HISS run on Ag₂SiS₃ (space group Cmc2₁) finished: calculated lowest direct bandgap = 3.303 eV
r²SCAN run on SrK₂S₂ (space group P-3m1) finished: calculated lowest direct bandgap = 3.195 eV
LDA run on CuAu-ordered Ga₀.₅Al₀.₅N (space group P-4m2), pressure: 8 GPa finished: calculated lowest direct bandgap = 3.289 eV
HSE12s run on AlVO₄ (space group F-43m), pressure: 4.5 GPa finished: calculated lowest direct bandgap = 5.699 eV
optB88-vdW run on Y₂GeO₅ (space group Cmc2₁), biaxially strained by -1% in the (001) plane finished: calculated lowest direct bandgap = 2.491 eV
LDA run on ScSn₂TaO₆ (space group Amm2) finished: calculated lowest direct bandgap = 2.470 eV
PBEsol+D3(BJ)+U run on AgMg₂AlS₄ (space group I-42m) finished: calculated lowest direct bandgap = 2.462 eV
r2SCAN+rVV10 run on BeGeAs2 (space group I-42d) finished: calculated lowest direct bandgap = 1.338 eV
GAM run on CsLiI2 (space group P4/nmm), +3% uniaxial strain along [001] finished: calculated lowest direct bandgap = 3.325 eV
HSE run on YBO₃ (space group P2₁/m), same cell size and shape as LaBO₃ finished: calculated lowest direct bandgap = 6.110 eV
sX-LDA run on AsNO (space group P-4), same cell size and shape as PNO finished: calculated lowest direct bandgap = 3.658 eV
GW (G0W0@HSE06) run on GaAl₄As₄P (space group I-4m2) finished: calculated lowest direct bandgap = 2.076 eV
DD-RSH-CAM run on Ag₂PbCl₄ (space group C2/m), same cell size and shape as Ag₂PbBr₄ finished: calculated lowest direct bandgap = 5.392 eV
LDA run on cubic double perovskite Sr₂AlNbO₆ finished: calculated lowest direct bandgap = 2.976 eV
DD-RSH-CAM run on RhAsSe (space group P2₁3), pressure: 5 GPa finished: calculated lowest direct bandgap = 1.891 eV
LDA run on ScInSb₂S₆ (space group R3m), biaxially strained by +3% in the (0001) plane finished: calculated lowest direct bandgap = 0.556 eV
HSE run on chalcopyrite AgGaS₂, -0.75% strain applied along the [001] axis finished: calculated lowest direct bandgap = 2.244 eV, strain energy = 0.130 meV/atom, σ_uniaxial (tensile > 0) = -0.257 GPa; vs measured: unstrained AgGaS2 (I-42d): band gap = 2.62 eV (298 K)
r²SCAN run on Li₂SrI₄ (space group C2/m) finished: calculated lowest direct bandgap = 4.737 eV
HSE06+D3(BJ) run on SeS₂ (space group C2), +0.5% strain applied along the [010] axis finished: calculated lowest direct bandgap = 2.805 eV
WC run on In₂AlAs₃ (space group P3m1), same cell size and shape as In₂AlP₃ finished: calculated lowest direct bandgap = 0.641 eV
optB86b-vdW run on Bi₃AsSe₆ (space group R3m), biaxially strained by -1% in the (0001) plane finished: calculated lowest direct bandgap = 0.258 eV
r2SCANh run on MgSiN2 (space group R3m), on the lattice of MgGeN2 finished: calculated lowest direct bandgap = 2.253 eV; vs measured: MgSiN2 (Pna21): smallest direct gap = 6.35 eV (film, optical transmittance)
HSE run on ZnHOF (space group Pmn2₁) finished: calculated lowest direct bandgap = 4.952 eV
SCAN run on Ga₂AlBAs₄ (space group P3m1), same cell size and shape as Ga₂AlBP₄ finished: calculated lowest direct bandgap = 0.414 eV
GGA-PBEsol run on wurtzite BP (space group P63mc), +1% uniaxial strain along [11-20] finished: calculated lowest direct bandgap = 2.552 eV; vs measured: BP (F-43m): smallest direct gap = 4.25 eV (film, photo- and electroreflectance)
GGA-PBEsol run on NaMgVO₄ (space group Cmcm) finished: calculated lowest direct bandgap = 3.636 eV
GGA-PBEsol run on RbNa₂H₃ (space group Immm), same cell size and shape as CsNa₂H₃ finished: calculated lowest direct bandgap = 2.993 eV
WC run on ZB GaAs, +1.5% shear, axes [110] and [001] finished: calculated lowest direct bandgap = 0.345 eV; vs measured: unstrained GaAs (F-43m): band gap = 1.42 eV (300 K, bulk)
vdW-DF3-opt2 run on RbSc₂Cl₇ (space group Cmmm), +3% biaxial strain in (001), no Poisson relaxation finished: calculated lowest direct bandgap = 2.445 eV
revPBE0+SOC run on CsKAg₂Te₂ (space group P-3m1) finished: calculated lowest direct bandgap = 2.069 eV
GW (G0W0@r2SCAN) run on CuAlSTe (space group Cc), biaxially strained by +3% in the (001) plane finished: calculated lowest direct bandgap = 2.066 eV
HSE run on Sn₂Pb₃S₂Te₃ (space group Cm) finished: calculated lowest direct bandgap = 0.515 eV